Computed values

Q: What does GFN1-xTB (tight binding) give for ordered Ge₀.₂₅Si₀.₇₅ (space group P3m1) (-1% (101̄0) biaxial strain) (remark: without LO-TO splitting)?
A: The maximum zone-center phonon frequency (no LO-TO splitting) is 455 1/cm.
Measurements on Ge0.25Si0.75 (diamond-type random alloy, Fd-3m) find a highest zone-centre phonon of 502 cm⁻¹ (film, 300 K, Raman scattering).

Q: What does PBEsol give for FeSi-type CoGe?
A: The average volume per atom is 11.9 Å3/atom.